First-principles data

Al6CoGa6Tm4 [Im-3m] was studied in PBE, where its lattice parameter a equals 8.520 Å.
NiSnV4 [P4/mcc] was studied in PBE, where its lattice parameter a equals 5.886 Å and its cell length c equals 5.184 Å.
Within r2SCAN, olivine magnesium orthosilicate (at 5 GPa) is found to have a lattice parameter a of 10.01 Å, a b-axis lattice constant of 5.891 Å, a cell length c of 4.711 Å, a density of 3.364 g/cc, a ⟨dNN⟩ of 1.743 Å and a shortest Mg–X distance (X in the first shell) of 2.014 Å. Experiment gives Mg2SiO4 (Pnma) a = 10.207, b = 5.98, c = 4.756 Å (298 K, diffraction, on the paper's own axes). Experiment gives Mg2SiO4 (forsterite, Pnma) at ambient pressure a density of 3.22 g/cm³ (theoretical density).
Within PBE, InNi2Sb [Immm] is found to have a lattice parameter a of 4.426 Å, a b-axis lattice constant of 4.697 Å, a cell length c of 6.352 Å, a density of 8.902 g/cc, a ⟨dNN⟩ of 2.716 Å and a shortest Ni–X distance (X in the first shell) of 2.707 Å.